Q: What does DFT (PBE) give for BaSr₂Sn₃O₉ (#164)?
A: The mean atomic volume is 14.5 Å3/atom.

Q: What does DFT (PBE) give for ordered CuIn₀.₅Al₀.₅S₂ (#82) (+1% biaxial strain in the (001) plane)?
A: The mean atomic volume is 20.4 Å3/atom.

Task: estimate the EAM (force field) result for Co₃Ag (#47).
Answer: mean atomic volume 12.9 Å3/atom

Task: estimate the non-SCC DFTB (tight binding) result for α-quartz SiO2 (P3221) (+3% uniaxial strain along [1-100]).
Answer: mean atomic volume 12.6 Å3/atom
As measured, unstrained SiO2 (P3121) has a volume of 12.58 Å³/atom (diffraction).

Task: estimate the DFT (PBEsol) result for CuAu-I ordered InGaAs2 (P-4m2) (-0.8% biaxial strain in the (001) plane).
Answer: mean atomic volume 25.2 Å3/atom

Task: estimate the PBE+U result for Cs₃LiCrO₄ (#15).
Answer: mean atomic volume 20.7 Å3/atom

Task: estimate the DFT (PBE) result for SnSi₁₁ (#25).
Answer: mean atomic volume 21.6 Å3/atom

Task: estimate the DFT (PBEsol) result for Li₂AgHF₂ (#164) (-1.5% biaxial strain in the (0001) plane).
Answer: mean atomic volume 9.7 Å3/atom

Task: estimate the PET-OMat-S (machine-learned potential) result for antifluorite K₂ReCl₆.
Answer: mean atomic volume 28.3 Å3/atom
Experiment gives it a volume of 26.64 Å³/atom (diffraction).

Q: What does DFT (PBE) give for Fe₃PdN (#221) (-1.2% biaxial strain in the (001) plane)?
A: The mean atomic volume is 11.3 Å3/atom.

Q: What does r2SCAN meta-GGA give for GaAlBN3 (P3m1) (at 6 GPa)?
A: The mean atomic volume is 9.0 Å3/atom.

Q: What does DFT (PBEsol) give for Al₆N₅P (#8)?
A: The mean atomic volume is 11.8 Å3/atom.

Q: What does SevenNet-0 (machine-learned potential) give for LiLaCdAs2 (Pmmm) (at 5 GPa) (remark: doubtful: it relaxed to a cell whose proportions differ from the given one's by over 8%)?
A: The mean atomic volume is 20.9 Å3/atom.

Q: What does CHGNet 0.3.0 (machine-learned potential) give for PtMnO₂ (#123) (remark: doubtful: it relaxed to a cell whose proportions differ from the given one's by over 8%)?
A: The mean atomic volume is 12.1 Å3/atom.

Q: What does r2SCAN meta-GGA give for WN₂ (#187)?
A: The mean atomic volume is 9.5 Å3/atom.
Experimentally, WN2 (R-3m) has a volume of 13.18 Å³/atom (diffraction).

Task: estimate the rigid-ion Morse (force field) result for ordered Ge₀.₅Si₀.₅O₂ (#150) (P321 order with 62% unlike pairs).
Answer: mean atomic volume 18.6 Å3/atom

Task: estimate the DFT (PBEsol) result for Au₂PdIn₃Sn₆ (#8) (+0.75% biaxial strain in the (100) plane).
Answer: mean atomic volume 25.0 Å3/atom

Q: What does DFT (PBEsol) give for PtNi₄Zn₅ (#12) (-1.5% uniaxial strain along [100])?
A: The mean atomic volume is 12.0 Å3/atom.

Q: What does optB88-vdW give for BaCdFeH₆ (#216)?
A: The mean atomic volume is 11.0 Å3/atom.

Q: What does MACE-MPA-0 (machine-learned potential) give for Ga₃O₄Cl (#123)?
A: The mean atomic volume is 12.2 Å3/atom.

Q: What does DFT (PBE) give for Ta₂GaC MAX phase (#194)?
A: The mean atomic volume is 14.4 Å3/atom.

Q: What does r²SCAN+rVV10 give for ZrReS₂Te₂ (#187)?
A: The mean atomic volume is 23.1 Å3/atom.

Q: What does SevenNet-0 (machine-learned potential) give for ordered YRe₂Si₀.₅Ge₀.₅C (#38) (+2.4% biaxial strain in the (001) plane)?
A: The mean atomic volume is 16.3 Å3/atom.

Q: What does PBEsol+D3(BJ) give for B2 MgAg (at 4 GPa)?
A: The mean atomic volume is 16.0 Å3/atom.
In experiments on MgAg (Pm-3m) at ambient pressure, the volume is 18.16 Å³/atom (diffraction).

Task: estimate the DFT (PBEsol) result for PtCo₂NiSi₈ (#123) (at 4 GPa).
Answer: mean atomic volume 13.1 Å3/atom

Task: estimate the r²SCAN+rVV10 result for ordered GeS₀.₂₅Se₀.₇₅ (#6).
Answer: mean atomic volume 22.9 Å3/atom

Task: estimate the DFT-LDA result for SbFeO3 (R3c) (spins alternating (0001) planes).
Answer: mean atomic volume 11.5 Å3/atom

Task: estimate the WC result for cubic ScN (+1.2% biaxial strain in the (001) plane).
Answer: mean atomic volume 11.4 Å3/atom
In the lab, unstrained ScN (Fm-3m) shows a volume of 11.39 Å³/atom (diffraction).

Q: What does DFT (PBE) give for TaNb₂P₃ (#43)?
A: The mean atomic volume is 15.9 Å3/atom.

Q: What does PET-MAD-S 1.6 (machine-learned potential) give for ordered BaHf₀.₅Ti₀.₅O₃ (#123) (remark: doubtful: the cells may differ in a second way, such as a distortion that only some of them made, so their differences needn't come from the stated change)?
A: The mean atomic volume is 13.6 Å3/atom.

Task: estimate the PET-OMat-S (machine-learned potential) result for NbW₃CrN₅ (#156) (-0.5% biaxial strain in the (0001) plane).
Answer: mean atomic volume 10.1 Å3/atom

Q: What does PET-OMat-S (machine-learned potential) give for Pt₁₀HgPbSi₂ (#47) (-0.5% biaxial strain in the (100) plane)?
A: The mean atomic volume is 16.6 Å3/atom.